[DFT (PBEsol)] Ra3SrCa2Se3Te3 in Cm: mean clamped-ion dielectric constant = 6.115, n_avg (long-wavelength limit, mean over directions) = 2.473
[PET-OMat-S (machine-learned potential)] chalcopyrite GaAs0.5Sb0.5: V/N = 27 A^3/atom
[rVV10] In2Ga2Se3Te in Cm, +2% biaxial strain in the (100) plane: V/N = 30 A^3/atom
[DFT (PBEsol)] trigonal ordered Sn0.25Si0.75 in P-3m1, trigonal, on the lattice of GeSi3: computed VBM–CBM gap = 0.0 eV
[DD-r²SCANH] monoclinic MgZn2O3 in Cc, monoclinic: computed VBM–CBM gap = 4.5 eV [experiment: MgZn2O3 (alloy, P63mc): band gap = 3.99 eV (film, optical transmission)]
[DFT (PBEsol)] tetragonal CaN2 in I4/mmm, tetragonal: ρλ figure of merit for basal-plane transport = 13.40 10⁻¹⁶ Ω m², ρλ product along [001] = 6.325 10⁻¹⁶ Ω m²
[DFT (PBEsol)] tetragonal CaRhAl5 in P4/mmm, tetragonal: a-axis length = 4.265 Å, c = 6.881 Å, ρ = 3.688 g/cm3, mean nearest-neighbour distance = 2.655 Å
[SCAN+rVV10] trigonal Ru3Zr2Si in P-3m1, trigonal: V/N = 15 A^3/atom
[rev-vdW-DF2] LiTiRhPb in F-43m, at 10 GPa: V/N = 15 A^3/atom
[MS1] hexagonal ordered Si0.5Ge0.5 in P-6m2, hexagonal: computed VBM–CBM gap = 0.5 eV [experiment: Si0.5Ge0.5 (alloy, amorphous): optical gap = 1.43 eV (film, hydrogenated a-Si,Ge:H, about 50 at.% Ge, magnetron sputtered, Tauc plot)]
[N12] tetragonal Ga5N4As in I-4m2, tetragonal: V/N = 13 A^3/atom
[r2SCAN meta-GGA] La2Co4ZnGe3 in P-4m2: frequency of the lowest Γ-point optical mode (negative values denote imaginary frequencies) = 81.19 cm⁻¹
[HSE06 hybrid DFT] monoclinic Li2CdGeS3Se in Cm, monoclinic: computed VBM–CBM gap = 3.0 eV
[PET-OMAD-S (machine-learned potential)] trigonal CsSrAlI6 in P312, trigonal: ΔH_f = -1.3 eV atom⁻¹
[DFT (PBEsol)] C15 NbCo2 in Fd-3m, cubic, +3% biaxial strain in the (001) plane: density of states N(E) averaged over approximately E_F ± 0.2 eV = 1.652 states/eV per atom, E_strain = 26.69 meV/atom, average in-plane stress (tensile positive) = 10.99 GPa
[HSE06 hybrid DFT] beta-PbO2 in P42/mnm, +1.2% biaxial strain in the (100) plane: V/N = 14 A^3/atom [experiment: unstrained PbO2 (P42/mnm): volume = 13.88 Å³/atom (diffraction)]